When cubic GaAl6BN8 (F-43m) (at a pressure of 1.5 GPa) is calculated with PBE0, the theoretical bandgap is 5.21 eV. We ran r²SCAN on HgPb2I2Cl2 (Cm) (remark: doubtful: two programs disagree under PBEsol) and found that its length of lattice vector a is 16.65 Å. We ran r²SCAN on L12 TaIr3 (Pm-3m) (at 4 GPa) and found that its D(E) averaged from about 0.2 eV below to about 0.2 eV above E_F is 0.305 states/eV per atom and its average Fermi velocity is 6.787 10⁵ m/s. When Ta5Fe (P4/mmm) (-2.4% biaxial strain in the (100) plane) is calculated with LDA, the net spin moment is 0.03 μB per atom. We ran optB88-vdW on rhombohedral ordered SrTe0.25Se0.75 (R-3m) (remark: without LO-TO splitting) and found that its top zone-centre optical mode is 188 cm⁻¹. We ran LDA on 1T-palladium disulfide and found that its D(E) averaged from about 0.2 eV below to about 0.2 eV above E_F is 0.334 states/eV per atom and its average Fermi velocity is 4.076 10⁵ m/s. We ran optPBE-vdW on 1T-palladium diselenide (at a pressure of 1 GPa) and found that its mean atomic volume is 20.5 A^3/atom. As measured, PdSe2 (Pbca) at ambient pressure has a volume of 21.20 Å³/atom (diffraction). When tetragonal CaPb2SnTe4 (P4/mmm) ((001) in-plane biaxial strain of +2.4%, no out-of-plane cell relaxation) is calculated with r²SCAN (remark: without LO-TO splitting), the top zone-centre optical mode is 150 cm⁻¹. We ran PET-OMat-S (machine-learned potential) on cubic Ti3Ag (Pm-3n) ((001) in-plane biaxial strain of -3%, no out-of-plane cell relaxation) and found that its strain energy E_s is 28.64 meV atom⁻¹ and its average in-plane normal stress (+ tensile, − compressive) is -9.709 GPa. We ran SevenNet-l3i5 (machine-learned potential) on arsenopyrite-type iridium dinitride (ε = +2.4% along [010], all other strain components zero) and found that its strain energy E_s is 9.675 meV atom⁻¹ and its uniaxial stress (+ tensile, − compressive) is 13.20 GPa. We ran AM05 on tetragonal Sr3CaS2O2 (P4/mmm) and found that its K_0 is 63 GPa. When tetragonal Rb2HgGeSe4 (I-42m) ((100) in-plane biaxial strain of -1.5%, no out-of-plane cell relaxation) is calculated with PBEsol (remark: without LO-TO splitting), the top zone-centre optical mode is 266 cm⁻¹. We ran r²SCAN on hexagonal La3CuSnSe7 (P6_3) (-1.2% equibiaxial strain in (0001)) and found that its lattice strain Δd/d_0 of the (0001) planes is 2.113 %. We ran HSE06 on rhombohedral BaCa2SeO6 (R-3) (+1% equibiaxial strain in (0001)) and found that its softest optical mode frequency at q = 0 (negative if unstable) is 91.46 cm⁻¹. When V5Ni (Cmmm) (on the lattice of V5Pt) is calculated with SevenNet-l3i5 (machine-learned potential) (remark: without LO-TO splitting), the top zone-centre optical mode is 210 cm⁻¹. We ran PBEsol on tetragonal Hf4PtPd (P4/mmm) (ε_[001] = +2.4%, uniaxial) (remark: doubtful) and found that its strain energy E_s is 2.940 meV atom⁻¹. When rhombohedral YVN2 (R-3m) is calculated with HSE06, the K_0 is 217 GPa. When SrSc2O4 (Ama2) (+1% biaxial strain in the (010) plane) is calculated with r²SCAN, the length of lattice vector a is 8.839 Å, the length of lattice vector b is 9.383 Å, the length of lattice vector c is 5.797 Å, the calculated density is 3.337 g cm⁻³, the mean NN distance is 2.038 Å and the shortest Sr–neighbor distance in the first coordination shell is 2.442 Å. As measured, unstrained SrSc2O4 (Pnma) has a density of 4.59 g/cm³. When trigonal ordered Sn0.125Si0.875 (P3m1) is calculated with r²SCAN, the D(E) averaged from about 0.2 eV below to about 0.2 eV above E_F is 0.063 states/eV per atom. We ran HSE06+D3 on trigonal In2Ga2S3Se (P3m1) (at a pressure of 4.5 GPa) and found that its theoretical minimum direct band gap is 1.971 eV. When orthorhombic K2CaH3F (Immm) (-0.5% equibiaxial strain in (001)) is calculated with PBEsol, the softest optical mode frequency at q = 0 (negative if unstable) is 66.74 cm⁻¹. We ran sX-LDA on rhombohedral TeO3 (tellurium(VI) oxide) (R-3c) (at a pressure of 6 GPa) and found that its theoretical minimum direct band gap is 3.127 eV. When wurtzite cadmium(II) selenide (P6_3mc) (+1% equibiaxial strain in (10-10)) is calculated with PET-OMat-S (machine-learned potential), the softest optical mode frequency at q = 0 (negative if unstable) is 37.83 cm⁻¹. When monoclinic Cu2ZnCdV2O8 (C2/m) is calculated with r²SCAN, the shortest Zn–neighbor distance in the first coordination shell is 2.105 Å and the longest Zn bond length in the first coordination shell is 2.107 Å.